First-principles data

PdSe2 (space group P21/c); optB88-vdW; mean atomic volume 22 Å³/atom; vs measured: PdSe2 (Pbca): volume = 21.20 Å³/atom (diffraction)
CS14 (space group #166), at 1 GPa; DFT-LDA; computed min. direct gap 1.892 eV
Sr4CdS5 (space group #87); PET-MAD-S 1.6 (machine-learned potential); stiffness matrix element C44 26.22 GPa; Poisson's ratio (Hill) 0.254; polycrystalline P-wave velocity 4.998 km s⁻¹; isotropic aggregate VS 2.871 km s⁻¹; Debye temperature (elastic) 320.0 K
Ni2SSe (space group #115), on the lattice of Pt2SSe; DFT (PBEsol); computed E_gap 0.0 eV
SrFeAl2 (space group #11); r2SCAN meta-GGA; mean density of states in a window of roughly ±0.4 eV centred on EF 0.715 states/eV per atom; maximum atom-resolved spin moment 2.471 μB
BaAu3Ge (space group #107); SCAN; mean density of states in a window of roughly ±0.2 eV centred on EF 0.439 states/eV per atom
Ge2H4O2SSe (space group Pc), at 3 GPa; r2SCAN+D3(BJ); mean atomic volume 13 Å³/atom
Sc2CuAgO4 (space group #12), at 1.5 GPa; r2SCAN meta-GGA; harmonic average of the effective mass of holes over crystal directions 1.338 m_0
LaAu2Hg2 (space group I4/mmm); r2SCAN meta-GGA; density 12.96 g/cc; average nearest-neighbor distance 2.890 Å; lattice constant a 4.258 Å; unit-cell edge length c 13.20 Å; mean distance between the mercury site and the 8 closest atoms 2.952 Å
Sr3MoS6 (space group #12); HSE06 hybrid DFT; density 3.590 g/cc; average nearest-neighbor distance 2.547 Å; lattice constant a 11.87 Å; unit-cell parameter b 7.041 Å; unit-cell edge length c 7.211 Å; conventional-cell β 122.2 °
HfRu4Ge3 (space group #47); PET-MAD-S 1.6 (machine-learned potential); lowest zone-center optical phonon frequency (negative if imaginary) 64.49 1/cm
hemusite (Cu6SnMoS8); GLLB-SC; effective mass of electrons 2.03 m_0
MgCdZn2Te4 (space group #156); HSE06 hybrid DFT; effective mass of electrons 0.13 m_0
holmium monoselenide (space group #139), +2% uniaxial strain along [100]; DFT (PBEsol); total magnetic moment per atom 0.0 Bohr magnetons per atom
SiTe2 (space group P21/c); DFT (PBEsol) (remark: doubtful: it relaxed to a cell whose proportions differ from the given one's by over 8%); harmonic average of the effective mass of holes over crystal directions 0.295 m_0
sulphur dioxide (space group #41), at 1 GPa; r2SCAN meta-GGA; effective mass of electrons 2.44 m_0